First-principles data

At the GGA-PBE level, the LiNiCdIn (1 1 0) surface in F4̄3m (4.5 Å film) shows a work function of 3.77 eV.
At the DFT-LDA level, the TaSi (0001) surface in P6₃/mmc (19.7 Å film) (remark: doubtful) shows a density of states within about 0.2 eV of the Fermi level of 0.572 states/eV per atom.
According to r²SCAN, the diamond cubic Si (1 1 1) surface (6.3 Å film, hydrogen-capped) has a surface energy relative to the bulk and H2 molecules of 0.119 J/m².
At the GGA-PBEsol level, a (100)-cut slab of ZrGa₃ (about 10 Å thick, with Si for the outermost Ga) shows a mean distance to the nearest neighbour of 2.679 Å, a height between the outermost atoms of 7.796 Å and a distance from a replaced site to the nearest atom of the rest of the film of 2.616 Å.
At the DFT-LDA level, Zn substituting for Al (6-fold site) in Co2GaAl2 in P3m1 (1 in 12) shows a density of states within about 0.4 eV of the Fermi level of 0.743 states/eV per atom.
At the DFT-LDA level, a two-dimensional structure of C in R3̄m (1 layer) (remark: doubtful) shows a work function of 4.58 eV. Experimentally, C (P63/mmc) has a work function of 4.8 eV (film, 7 layers, Kelvin probe force microscopy in ultra-high vacuum).
At the PET-OMat-S+D3(BJ) (machine-learned potential) level, the chalcopyrite AgGaS₂ (1 1 0) surface (5.9 Å film) shows a surface energy of 0.60 J/m².
According to PW91, a tin atom occupying an indium lattice site (Sn_In) (site 4 of 4) in In₇As₆Sb in I4̄m2 (14.3% Sn) has a theoretical gap between filled and empty levels of 0.000 eV.
According to HSE06@PBE, MgZnSSe in P3m1 has a theoretical band gap of 2.60 eV.
According to PBE+D3, the SiO₂ (1 0 0) surface in I4₁/amd (3.5 Å film) (remark: doubtful: it includes the strain energy of another functional's geometry) has a surface energy of 1.06 J/m². When SiO2 (amorphous) is measured, the mean surface energy is 0.26 J/m² (296 K, total surface energy (enthalpy), heat of solution).
At the DFT-LDA level, the ZnAsS (0 1 0) surface in Pnma (5.5 Å film) shows a work function of 4.91 eV.
According to DFT-LDA, the MnP-type PdSi (0 0 1) surface in Pnma (12.1 Å film) has a work function of 4.78 eV.
At the GGA-PBE level, NaHg in Cmcm shows a lattice constant a of 7.352 Å, a lattice constant b of 10.83 Å and a lattice constant c of 5.333 Å. As measured, it has a = 7.19, b = 10.79, c = 5.21 Å (diffraction, on the paper's own axes).
According to PBE+D3(BJ), a two-dimensional structure of NbSe₂ in P6₃/mmc (3 layers) has a work function of 5.55 eV. Experiment gives NbSe2 (P63/mmc) a work function of 5.9 eV.
According to GGA-PBE, a niobium atom occupying a zirconium lattice site (Nb_Zr) in HfZrSe₃Te in Pm (1 in 4) (remark: doubtful) has a density of states within about 0.4 eV of the Fermi level of 0.276 states/eV per atom.
According to r²SCAN, a neutral missing gallium atom (V_Ga) in InGaAl₂N₄ in I4̄ (40-atom cell) has a mean outward shift of the defect site's first shell of neighbours of 0.275 Å and a largest shift of a host atom of 0.277 Å.
According to r²SCAN, the Cd₃SeS₂ (1 0 0) surface in Imm2 (6.3 Å film) has a surface energy of 0.45 J/m².
At the r²SCAN level, the (11-20) surface of In2Ga3PAs4 in R3m (8.2 Å film) shows a theoretical band gap of 1.41 eV.
At the r²SCAN level, a (010) film of FeCoNi (about 9 Å thick (on the ordered crystal's own axes), with Mn for the outermost Fe) shows a theoretical band gap of 0.00 eV.
At the DFT-LDA level, the (100) surface of RuNiGe2 in Pmn21 (4.7 Å film) (remark: doubtful: it includes the strain energy of another functional's geometry) shows a surface energy of 1.97 J/m².
According to GGA-PBEsol, GdN in Fm-3m has a net moment of 3.50 μB per atom. Measurements on GdN (Fm-3m) find a saturation moment per atom of 3.3 μB (0 K).
According to rev-vdW-DF2, a neutral Te vacancy in Mo2S3Te in Pmn21 (24-atom cell) has a mean outward shift of the defect site's first shell of neighbours of -0.068 Å and a largest shift of a host atom of 0.080 Å.
At the GGA-PBE level, ZnSnPAs in R3m shows a density of states within about 0.2 eV of the Fermi level of 0.117 states/eV per atom.
At the GGA-PBEsol level, ordered Cd₀.₂Zn₀.₈S in R3m shows an energy of formation of -0.76 eV per atom.